Simulation summary

Compound, Space group, Case, Functional, Remark, Result, lab value
CuAu2(001), "C2/c, #15", film 9.1 angstroms in thickness, LDA, -, density of states within about 0.2 eV of the Fermi level 0.273 states/eV per atom, -
Cu2NiSn(001), "Cmcm, #63", film 8.7 angstroms in thickness, AM05, -, calculated band gap 0.0 eV, -
ordered W0.5Mo0.5S2, "Pmma, #51", "neutral S-site vacancy (V_S) (next to 1 Mo and 2 W), simulation box of 24 atoms", HSE06@PBE, -, calculated widest gap near the Fermi level 0.863 eV; calculated gap between filled and empty levels 0.863 eV, "undoped W0.5Mo0.5S2 (alloy, P63/mmc): band gap 1.4 eV (photoluminescence at ambient conditions)"
Ga2AlP3, "Imm2, #44", -, rSCAN, -, calculated widest gap near the Fermi level 1.918 eV; calculated gap between filled and empty levels 1.918 eV, -
In4AlP5, I-4, -, PBEsol, -, lattice constant a 9.152 Å; lattice constant c 5.793 Å, -
BaCr2As2, I4/mmm, "(101) surface, 3.9 Å film", PBE, not the ground state, work function 3.9 eV, -
TiTaSi4, -, "(110)-oriented film, ~8 Å thick, indexed on the ordered crystal's axes, outermost Si replaced by Al", PBE, -, density of states within about 0.2 eV of the Fermi level 0.500 states/eV per atom, -
TaWMo2Si8, Cmm2, "(010) surface, 7.9 Å film", PBEsol, -, work function 4.4 eV, -
TiTaAl4, "Amm2, #38", -, PBE, -, volume 16 Å³/atom, -
Si3AsP2, -, 2D form, PBE, -, electron affinity 3.9 eV, -
KTiPBr, R3m, -, PBEsol, -, lattice constant a 3.779 Å; lattice constant c 22.71 Å; density 3.510 g/cm³; mean distance to the nearest neighbour 2.708 Å; shortest distance between two atoms 2.431 Å, -
Cr4FeCoB4, "P4/m, #83", -, SevenNet-l3i5 (machine-learned potential), -, elastic constant C44 200.3 GPa; highest zone-centre vibration of the computed cell 628.7 cm⁻¹; Poisson's ratio (Hill average) 0.312; longitudinal speed of sound in a polycrystal 8.386 km/s; transverse speed of sound in a polycrystal 4.386 km/s; elastic Debye temperature 705.1 K, -
ordered Hg0.5Zn0.5Se, "P6_3mc, #186", -, PBEsol, -, formation energy -0.4 eV/atom, -
fcc Ir, Fm-3m, "(001) surface, 7.7 Å film", optB86b-vdW, doubtful: it includes the strain energy of another functional's geometry, surface energy 3.3 J/m2, -
HfTiSi4, P2/c, -, PBE, -, density of states within about 0.4 eV of the Fermi level 0.334 states/eV per atom, -
ordered InSe0.75S0.25, "Cm, #8", "2D form, 1-layer slab", LDA, -, electron affinity 4.6 eV, -
Ta2C, R-3m, -, SevenNet-0 (machine-learned potential), -, formation energy -0.6 eV/atom, "Ta2C (P-3m1): formation enthalpy -200 kJ/mol (give or take 0.033, derived from data at 1,740 to 1,900 K, at 298 K, from equilibrium pressures of CO)"
BN, F-43m, "(110) surface, 9.0 Å film", HSE03, -, electron affinity 4.0 eV, "BN (cubic, F-43m): electron affinity -0.3 eV"
In2GaAlO6, "P-6m2, #187", "neutral O-site vacancy (V_O) (next to 3 Al), simulation box of 30 atoms", HSE06@PBE, -, calculated widest gap near the Fermi level 1.878 eV; calculated gap between filled and empty levels 0.645 eV, -
ordered CdS0.5Se0.5(100), "Pmn2_1, #31", film 8.3 angstroms in thickness, HSE06@PBE, -, calculated smallest direct gap 2.632 eV, -
alpha-SnO, "P4/nmm, #129", "substitutional Sb on the Sn site (Sb_Sn), dopant: Sb, 12.5%", PBE+D3(BJ), -, density of states within about 0.4 eV of the Fermi level 0.111 states/eV per atom, -
MgO, Fm-3m, "(001) surface, 4.3 Å film", PBE, -, surface energy 0.9 J/m2, "surface energy 1.2 J/m² ((001) face, extrapolated to 0 K)"
BaSrF2I2, P21/m, "(010) surface, 9.1 Å film", LDA, doubtful: it includes the strain energy of another functional's geometry, surface energy 0.4 J/m2, -
B20 MnSi, P213, "(001) surface, 9.1 Å film", LDA, doubtful: it includes the strain energy of another functional's geometry, surface energy 2.5 J/m2, -
In5P2As3, R3m, "(11-20) surface, 4.3 Å film", PBE+D3(BJ), -, electron affinity 3.3 eV, -
Ni3Ga2Sn2, C2/m, -, optB86b-vdW, -, density of states within about 0.2 eV of the Fermi level 0.344 states/eV per atom, -
Ta3CrSe8, -, "substitutional As on the Se site (As_Se) (site 3 of 4) in a sheet, 1 in every 24 substituted", PBEsol, -, work function 5.0 eV, -
ε-GaSe, -, "substitutional Si on the Ga site (Si_Ga) (site 2 of 2), +1% biaxial strain in the (0001) plane, 1/16 doping", PBE+D3(BJ), -, lattice constant a 3.817 Å; lattice constant c 15.69 Å; mean distance from the doped site to its 4 nearest neighbours 2.401 Å; change in volume per atom -0.626 %, -
K2Ag2SeTe, "P4mm, #99", "neutral interstitial Ag (Ag_i), 24-site supercell, all Δμ = 0 relative to the elemental phases", PBE+D4, doubtful: it includes the strain energy of another functional's geometry, formation energy 2.0 eV, -
Cu2GaAlS4, "I-4, #82", at a (001) biaxial strain of +2.25%, PBE, -, lattice constant a 5.494 Å; lattice constant c 10.34 Å, -
TaWO4(010), "Cmmm, #65", film 10.6 angstroms in thickness, PET-OMAD-S (machine-learned potential), -, surface energy 1.6 J/m2, -
lautite (CuAsS), -, "(100) surface plane, film 16.8 angstroms in thickness", MACE-MPA-0 (machine-learned potential), -, surface energy 0.4 J/m2, -